crystal & space group & theory & remark & result & measured \\
\hline
Au$_{4}$PCl & Cmcm & r2SCAN+rVV10 & - & magnetic moment per atom 0.00 Bohr magnetons per atom & - \\
Cu$_{2}$TaAl & C2/m & r2SCAN meta-GGA & - & magnetic moment per atom 0.00 Bohr magnetons per atom & - \\
AlNbO$_{3}$ & C2/m & r2SCAN meta-GGA & - & volumetric mass density 5.39 g cm⁻³; decomposition energy ΔE$_{d}$ (compound minus competing phases) 89 meV/atom; cohesive energy 6.57 eV atom⁻¹ & - \\
Bi₅Sn₃Tb & P4/nmm, tetragonal & r2SCAN+rVV10 & - & formation energy -0.17 eV atom⁻¹ & - \\
Rh2RuTe6 & C2/m & r2SCAN+rVV10 & - & volumetric mass density 8.39 g cm⁻³; decomposition energy ΔE$_{d}$ (compound minus competing phases) 21 meV/atom; cohesive energy 4.14 eV atom⁻¹; N(E$_{F}$) 0.23 per eV per atom & - \\
W2FeB6 & P63/mmc & r2SCAN meta-GGA & - & magnetic moment per atom 0.00 Bohr magnetons per atom & - \\
Ag$_{2}$ScAlO$_{4}$ & P2/m & r2SCAN meta-GGA & - & G-modulus 49 GPa; elastic modulus 134 GPa & - \\
InRhTiO$_{5}$ & P2$_{1}$/c & r2SCAN meta-GGA & - & volumetric mass density 6.44 g cm⁻³; decomposition energy ΔE$_{d}$ (compound minus competing phases) 24 meV/atom; cohesive energy 5.42 eV atom⁻¹ & - \\
Pt$_{2}$Au$_{2}$ZrO$_{5}$ & C2/m & r2SCAN meta-GGA & without spin-orbit coupling & calculated band-gap energy 0.05 eV & - \\
(110)-oriented Fe$_{2}$GeO$_{5}$ surface & Pnnm & r2SCAN meta-GGA & - & ionisation energy 7.05 eV & - \\
NiSO$_{4}$ (nickel sulfate) & Pnma & r2SCAN+U & - & volume per atom 11.0 Å³ per atom & NiSO4 (Cmcm): volume 10.68 Å³/atom (diffraction) \\
NaRu(OH)6 & R-3 & r2SCAN+rVV10 & - & G-modulus 31 GPa; elastic modulus 78 GPa & - \\
Mo$_{2}$Te$_{3}$ & Cmcm & r2SCAN+rVV10 & the magnetic order is undecided & highest magnetic moment on any atom 0.36 μ_B; saturation magnetic polarisation J$_{s}$ 0.06 T; spin polarization ratio at the Fermi energy (absolute value) 86 %; E(lowest non-FM order) − E(FM) 1 meV per magnetic atom & - \\
(0001)-oriented hexagonal perovskite Ba$_{5}$Ta$_{4}$O$_{15}$ surface & - & r2SCAN meta-GGA & - & γ$_{surf}$ 0.69 J m-2 & - \\
Zn$_{2}$V$_{2}$O$_{7}$ (zinc pyrovanadate) & P$\bar{1}$ & r2SCAN meta-GGA & - & K$_{0}$ 93 GPa & Zn2V2O7 (C2/c): bulk modulus 58 GPa (powder, synchrotron XRD under pressure) \\
Al$_{2}$O$_{2}$(CO$_{3}$) & P$\bar{1}$ & r2SCAN+rVV10 & - & magnetic moment per atom 0.00 Bohr magnetons per atom & - \\